DFT results

Formula; Symmetry; Case; expt.; Theory; Average volume per atom [Å^3/atom]
Li2AuSb; F-43m; -; volume 16.71 Å³/atom (diffraction); LDA; 16.9
Ge1 O6 Ta1 Y1; P312; -; -; r2SCAN; 12.2
ordered ZnSnAs1.5P0.5; C2; -; -; PET-OMat-S (machine-learned potential); 25.5
ordered AlP0.5As0.5; P3m1; -; -; PBEsol; 21.7
C4 Cr3 Nb1; Fmm2; -; -; HSE06; 8.8
A-site-ordered perovskite SrCu3Sn4O12; -; -; -; PBEsol; 11.5
Ga1 Nb6 Pb1; Pm-3; -; -; PBEsol; 17.7
Al1 Au6 Ga2 Sr3 Zn3; F222; -0.5% biaxial strain in the (010) plane; -; PBEsol; 21.0